First-principles data

[HSE06] MgGa2Ge2O8 (P2_1/c): calculated band gap E_g = 4.95 eV
[HSE06] Ga2GeSe2 (P3m1): calculated band gap E_g = 1.05 eV
[DD-r2SCANH with spin-orbit coupling] scheelite-type TlReO4: calculated band gap E_g = 4.64 eV
[HSE06] NbO2I (Ama2): calculated band gap E_g = 1.57 eV
[vdW-DF-cx] Sc2OSI2 (P2_1/m): calculated band gap E_g = 1.71 eV
[r²SCAN] TiNb10Cu (P3m1): calculated band gap E_g = 0.00 eV
[r²SCAN] Na2PtH4 (I4/mmm): calculated band gap E_g = 2.55 eV
[HSE06] Na2MgSn (P6_3/mmc): calculated band gap E_g = 0.26 eV
[HSE06] Ga2Se5 (P2_1): calculated band gap E_g = 1.87 eV
[GW (G₀W₀@r2SCAN)] Na5(CN2)2(N3) (I4/mmm), start: r²SCAN: calculated band gap E_g = 5.55 eV
[HSE06] chalcopyrite MgSiN2 (I-42d): calculated band gap E_g = 4.75 eV [experiment: MgSiN2 (wurtzite-type superstructure, orthorhombic, Pna21): band gap 5.6 eV (powder, X-ray absorption and emission spectroscopy)]
[HSE06] Ba3PtTe2 (Immm): calculated band gap E_g = 2.36 eV
[r2SCAN+rVV10] K3SrAg (Cmcm): calculated band gap E_g = 0.00 eV
[HSE06] Ba3Sc2WO9 (P-3m1): calculated band gap E_g = 3.84 eV
[HSE06] SmSI (Pmmn) (remark: 4f levels left out): calculated band gap E_g = 3.49 eV
[DD-RSH-CAM with spin-orbit coupling] TlInSe2 (I4/mcm): calculated band gap E_g = 0.80 eV [experiment: band gap 1.18 eV (300 K, optical absorption edge)]